First-principles data

We ran DFT (LDA) on rhombohedral CuPdBaSi in R3m (remark: doubtful: it includes the strain energy of another functional's geometry) and found that its heat of formation is -0.5 eV/atom.
We ran PET-MAD-S 1.6 (machine-learned potential) on tetragonal TiZr3N4H4 in I4mm and found that its heat of formation is -1.0 eV/atom.
When Mo2Br7Cl in Cm is calculated with r2SCAN+rVV10, the heat of formation is -0.9 eV/atom.
We ran DFT (LDA) on Ca3Al2Si2 in Immm (remark: doubtful: it includes the strain energy of another functional's geometry) and found that its heat of formation is -0.5 eV/atom.
We ran DFT-HSE06 on tetragonal InIr2U2 in P4/mbm (remark: doubtful: it includes the strain energy of another functional's geometry) and found that its heat of formation is -0.8 eV/atom.
When cubic Mg4Co in Pm-3m is calculated with DFT-r2SCAN, the heat of formation is 0.4 eV/atom.
When InN (P63mc) is measured, the formation enthalpy is -19.3 kJ/mol, or -0.1 eV/atom (wurtzite). We ran DFT-HSE06 on wurtzite InN in P63mc and found that its heat of formation is 0.1 eV/atom.
When LaY3S6 in P21/m is calculated with SG4 (remark: doubtful: it includes the strain energy of another functional's geometry), the heat of formation is -2.1 eV/atom.
When monoclinic W2Ta2Se7Te in Pm is calculated with r2SCAN+D3(BJ), the heat of formation is -0.7 eV/atom.
When tetragonal FeYB in P4/nmm is calculated with MACE-MPA-0 (machine-learned potential), the heat of formation is -0.4 eV/atom.
In experiments on TiBaO3 (P4mm), the formation enthalpy is -1659.8 kJ/mol (298 K). We ran optB86b-vdW on hexagonal TiBaO3 in P63/mmc (remark: doubtful: it includes the strain energy of another functional's geometry) and found that its heat of formation is -3.4 eV/atom.
When V4CoOs3 in Im-3m is calculated with DFT-HSE06 (remark: doubtful: it includes the strain energy of another functional's geometry), the heat of formation is -0.4 eV/atom.
When monoclinic Al3Au3SeS5 in Cm is calculated with PBEsol+D3(BJ), the heat of formation is -0.7 eV/atom.
We ran SevenNet-l3i5 (machine-learned potential) on triclinic RbKSe2O8F2 in P1 and found that its heat of formation is -0.9 eV/atom.
We ran DFT-r2SCAN on triclinic CoPdAg2F6 in P-1 and found that its heat of formation is -1.6 eV/atom.
When tetragonal K4Cs4Te3Se in I4mm is calculated with DFT-r2SCAN, the heat of formation is -1.3 eV/atom.
When Cd3SSe2 in Cc is calculated with DFT-r2SCAN, the heat of formation is -0.8 eV/atom.
When tetragonal In5Y4Ba in P4/mmm is calculated with r2SCAN+SOC (remark: doubtful: it includes the strain energy of another functional's geometry), the heat of formation is -0.6 eV/atom.
We ran DFT-PBEsol on tetragonal Ti3Se in I-4 and found that its heat of formation is -0.7 eV/atom.
In experiments on UNa4O5 (I4/m), the formation enthalpy is -2457 kJ/mol (298.15 K, assessed value quoted from a thermodynamic review). When tetragonal UNa4O5 in I4/m is calculated with MACE-MPA-0 (machine-learned potential), the heat of formation is -2.5 eV/atom.
We ran r2SCAN+SOC on rhombohedral ScCaSe2 in R-3m (remark: doubtful: it includes the strain energy of another functional's geometry) and found that its heat of formation is -2.0 eV/atom.
Experiment gives MgSO4 (orthorhombic) a formation enthalpy of -1284.9 kJ/mol (298 K). When MgSO4 in I41/amd is calculated with DFT (LDA) (remark: doubtful: it includes the strain energy of another functional's geometry), the heat of formation is -2.3 eV/atom.
When monoclinic Bi4Sc2Ba3 in C2/m is calculated with r2SCAN+SOC (remark: doubtful: it includes the strain energy of another functional's geometry), the heat of formation is -1.0 eV/atom.
When hexagonal SrBa7S8 in P-6m2 is calculated with DFT-HSE06, the heat of formation is -2.2 eV/atom.
We ran WC on tetragonal TiZrSi in P4/nmm (remark: doubtful: it includes the strain energy of another functional's geometry) and found that its heat of formation is -0.8 eV/atom.
When orthorhombic Al3TiRh12 in Fmm2 is calculated with PET-MAD-S 1.6 (machine-learned potential), the heat of formation is -0.5 eV/atom.
We ran DFT-HSE06 on hexagonal Cu6La2Sr in P6/mmm (remark: doubtful: it includes the strain energy of another functional's geometry) and found that its heat of formation is -0.1 eV/atom.
When Cs2PtF4BrCl in I4mm is calculated with DFT-HSE06, the heat of formation is -1.9 eV/atom.
We ran AM05 on tetragonal Ag4Sc in I4/m (remark: doubtful: it includes the strain energy of another functional's geometry) and found that its heat of formation is -0.2 eV/atom.
When a nanosheet of monoclinic Ga4SeS3 in C2/m (1 monolayer) is calculated with r2SCAN+D3(BJ), the heat of formation is -0.7 eV/atom.
When monoclinic Ta2HfTe6 in C2/m is calculated with rev-vdW-DF2, the heat of formation is -0.5 eV/atom.
When tetragonal AuFe2Zr3 in P4/mmm is calculated with DFT-HSE06 (remark: doubtful: it includes the strain energy of another functional's geometry), the heat of formation is 0.0 eV/atom.